cubic InB26P27 (space group F-43m)
functional: HSE06
theoretical widest gap near the Fermi level: 1.639 eV
theoretical gap between filled and empty levels: 1.639 eV

rhombohedral In2Al5As7 (space group R3m)
functional: LDA
theoretical widest gap near the Fermi level: 0.767 eV
theoretical gap between filled and empty levels: 0.767 eV

trigonal Hf4SnS7Se3 (space group P3m1)
functional: DD-PBE0
theoretical widest gap near the Fermi level: 1.228 eV
theoretical gap between filled and empty levels: 1.228 eV

delafossite YCuO2 (space group R-3m)
functional: PBEsol+SOC
theoretical widest gap near the Fermi level: 2.585 eV
theoretical gap between filled and empty levels: 2.585 eV
measured: YCuO2 (phase not stated): optical gap 3.5 eV

triclinic Li4WO5 (space group P-1), Co replacing Li (site 2 of 5), 1 in 16
functional: HSE06
remark: doubtful
theoretical widest gap near the Fermi level: 1.679 eV
measured: undoped Li4WO5 (P-1): optical gap 4.12 eV (powder, absorption onset in UV-Vis diffuse reflectance)

Hf3SnS8 (space group P2/m), Nb substituting for Hf (site 1 of 2), 1 in 6
functional: r²SCANh
remark: doubtful: the moment doesn't fit the electron count, so bands are partly filled on this k-mesh
theoretical widest gap near the Fermi level: 0.352 eV
theoretical gap between filled and empty levels: 0.000 eV
net spin moment of the cell: 0.750 μB
largest spin moment on one atom: 0.362 μB

α-tellurium dioxide, Mn replacing Te, 1 in 16
functional: r²SCAN+rVV10
theoretical widest gap near the Fermi level: 1.720 eV
theoretical gap between filled and empty levels: 1.720 eV
measured: undoped TeO2 (α, P41212): optical gap 3.75 eV

trigonal MgZn5S3Te3 (space group P3m1), neutral Zn vacancy (site 1 of 5), 36-atom cell
functional: vdW-DF-cx
remark: doubtful
theoretical widest gap near the Fermi level: 0.415 eV

trigonal In4Ga2Se5S (space group P3m1)
functional: r²SCAN+D3(BJ)-ATM
theoretical widest gap near the Fermi level: 0.888 eV
theoretical gap between filled and empty levels: 0.888 eV

orthorhombic indium tantalate (InTaO4) (space group Pnc2), Hg replacing In, 1 in 4
functional: r2SCAN
theoretical widest gap near the Fermi level: 2.739 eV
theoretical gap between filled and empty levels: 0.514 eV

tetragonal InGa6AlN8 (space group P-4m2)
functional: PBEsol
theoretical widest gap near the Fermi level: 1.512 eV
theoretical gap between filled and empty levels: 1.512 eV

monoclinic zinc tungstate (ZnWO4) (space group P2/c), Ag replacing Zn, 1 in 4
functional: DD-RSH-CAM
remark: doubtful
theoretical widest gap near the Fermi level: 3.038 eV

monoclinic MgCd2ZnTe4 (space group Pm)
functional: HSE06
theoretical widest gap near the Fermi level: 1.887 eV
theoretical gap between filled and empty levels: 1.887 eV

Ga4PAs3 (space group P-4m2)
functional: HSE06
theoretical widest gap near the Fermi level: 1.683 eV
theoretical gap between filled and empty levels: 1.683 eV
measured: Ga4PAs3 (alloy, F-43m): band gap 1.72 eV (film, photoluminescence)

rhombohedral MgPb3S2Se2 (space group R3m)
functional: HSE06
theoretical widest gap near the Fermi level: 0.776 eV
theoretical gap between filled and empty levels: 0.776 eV

galena (lead sulfide), Sn replacing Pb, 6.25% Sn
functional: LC-ωPBE
remark: doubtful: the cell, or its vacuum, may be too small for this result
theoretical widest gap near the Fermi level: 4.380 eV
theoretical gap between filled and empty levels: 4.380 eV
measured: undoped PbS (NaCl type, Fm-3m): band gap 0.42 eV

Mg2GeO4 (space group Fd-3m), Sn substituting for Ge, 1 in 8
functional: HSE06
theoretical widest gap near the Fermi level: 4.960 eV
theoretical gap between filled and empty levels: 4.960 eV
measured: Mg2GeO4 (spinel, Fd-3m): optical gap 5.1 eV (film, spectroscopic ellipsometry)

orthorhombic B3N2P (space group C222)
functional: r2SCAN
theoretical widest gap near the Fermi level: 1.673 eV
theoretical gap between filled and empty levels: 1.673 eV

triclinic CuPbAsO4 (space group P-1), neutral O vacancy (site 1 of 4), 28-atom cell
functional: PBEsol
theoretical widest gap near the Fermi level: 1.775 eV
theoretical gap between filled and empty levels: 1.775 eV

monoclinic Ca2MnSbO6 (space group C2/m), neutral Ca antisite on the Sb site, 40-atom cell
functional: HSEsol
remark: not the ground state; doubtful
theoretical widest gap near the Fermi level: 0.941 eV

monoclinic Ba3MoO6 (space group C2/m)
functional: WC
theoretical widest gap near the Fermi level: 1.895 eV
theoretical gap between filled and empty levels: 1.895 eV

orthorhombic CN (space group Pnnm), Zn replacing C, 1 in 16
functional: r2SCAN
remark: doubtful
theoretical widest gap near the Fermi level: 1.900 eV

hexagonal InGaAlN3 (space group P63mc)
functional: HSE06
theoretical widest gap near the Fermi level: 2.110 eV
theoretical gap between filled and empty levels: 2.110 eV

orthorhombic CaLaCuSe2Te (space group Cmcm), As replacing Te, 1 in 6
functional: HSE06
remark: doubtful: the k-mesh, or the interpolation on it, may be too coarse
theoretical widest gap near the Fermi level: 1.071 eV
net spin moment of the cell: 1 μB
largest spin moment on one atom: 0.254 μB